DFT results

Ag4TeO4S [P213], Mo substituting for Ag (3-fold site), 1 in 16
functional: DFT-r2SCAN
lattice parameter a: 8.771 angstrom
avg. dopant–NN distance (3 neighbors): 2.258 angstrom
per-atom volume change ΔV/V0: 1.089 %

ScZnGe [#194], arsenic on the germanium site (AsGe), on 1 of 12 sublattice sites
functional: DFT-r2SCAN
lattice parameter a: 4.096 angstrom
lattice parameter c: 14.63 angstrom
avg. dopant–NN distance (3 neighbors): 2.479 angstrom
per-atom volume change ΔV/V0: 0.146 %

weberite-type Na2Te2O7, chlorine on the oxygen site (ClO) (3-fold site), on 1 of 28 sublattice sites
functional: DFT-r2SCAN
lattice parameter a: 7.347 angstrom
b: 10.38 angstrom
lattice parameter c: 7.560 angstrom
avg. dopant–NN distance (2 neighbors): 2.515 angstrom
per-atom volume change ΔV/V0: 5.169 %

InBiO2 [#166]
functional: DFT-r2SCAN
lattice parameter a: 3.348 angstrom
lattice parameter c: 20.70 angstrom
ρ: 8.818 g/cm^3
mean NN distance: 2.252 angstrom
mean interatomic distance between bismuth and its 2 nearest neighbouring atoms: 2.379 angstrom

Pr2O2Te [#139]
functional: DFT-PBEsol
lattice parameter a: 3.964 angstrom
lattice parameter c: 12.64 angstrom
ρ: 7.384 g/cm^3
mean NN distance: 2.529 angstrom
mean interatomic distance between oxygen and its 4 nearest neighbouring atoms: 2.301 angstrom
measured: a = 4.054, c = 12.826 Å (powder X-ray diffraction)

α-WO3 [#130], lutetium on the tungsten site (LuW), on 1 of 8 sublattice sites
functional: DFT-r2SCAN
lattice parameter a: 5.358 angstrom
lattice parameter c: 8.104 angstrom
avg. dopant–NN distance (5 neighbors): 2.109 angstrom
per-atom volume change ΔV/V0: 7.442 %

Pt2Cu3 [#12], zinc on the platinum site (ZnPt), on 1 of 12 sublattice sites
functional: DFT-r2SCAN
lattice parameter a: 8.267 angstrom
b: 3.773 angstrom
lattice parameter c: 5.860 angstrom
avg. dopant–NN distance (12 neighbors): 2.629 angstrom
per-atom volume change ΔV/V0: -0.642 %

AuZn5 [#11]
functional: DFT-r2SCAN
lattice parameter a: 3.917 angstrom
b: 7.999 angstrom
lattice parameter c: 5.734 angstrom
ρ: 9.742 g/cm^3
mean NN distance: 2.628 angstrom
conventional unit-cell parameter β: 96.19 degrees

ordered Cd0.75Hg0.25S [#115], phosphorus on the sulfur site (PS) (next to 4 Cd), on 1 of 16 sublattice sites
functional: DFT-r2SCAN
lattice parameter a: 4.138 angstrom
lattice parameter c: 11.93 angstrom
avg. dopant–NN distance (4 neighbors): 2.510 angstrom
per-atom volume change ΔV/V0: -0.039 %

PtSi2 [#58]
functional: DFT-r2SCAN
lattice parameter a: 5.627 angstrom
b: 6.047 angstrom
lattice parameter c: 2.816 angstrom
ρ: 8.708 g/cm^3
mean NN distance: 2.390 angstrom
mean interatomic distance between platinum and its 8 nearest neighbouring atoms: 2.557 angstrom

TiO [P-62m], Co substituting for Ti (6-fold site), 1 in 18
functional: DFT-r2SCAN
lattice parameter a: 4.991 angstrom
lattice parameter c: 2.865 angstrom
avg. dopant–NN distance (6 neighbors): 2.209 angstrom
per-atom volume change ΔV/V0: 0.498 %

HfZrW2C4 [#12]
functional: DFT-r2SCAN
lattice parameter a: 10.57 angstrom
b: 3.176 angstrom
lattice parameter c: 5.504 angstrom